First-principles data

r²SCAN predicts that Ca8Al2Bi (No. 71) has a Vzz at the Al nucleus of 1.63 ×10²¹ V/m², an Al quadrupolar asymmetry parameter ηQ of 0.88, a magnitude of e²qQ/h at the Al site of 5.79 MHz, a highest nuclear quadrupole resonance frequency of aluminum of 1.56 MHz, a Vzz at the Bi nucleus of -19.1 ×10²¹ V/m² and a Bi quadrupolar asymmetry parameter ηQ of 0.37.

r²SCAN gives AgIn3Sn (No. 69) a D(EF) with spin-orbit interaction of 0.41 per eV per atom.

Experimentally, C6H18N2O10Te2V2 (P21/c) has a volume of 9.60 Å³/atom (100 K, diffraction). r²SCAN+U+rVV10 predicts that C6H18N2O10Te2V2 (P21/c) has a cell volume per atom of 9 A^3/atom.

r²SCAN+rVV10 gives C7H7NO3 (No. 2) a convex hull distance ΔE_hull of 388 meV per atom, an E_coh of 4.84 eV per atom and a mass density of 1.62 g/cm³.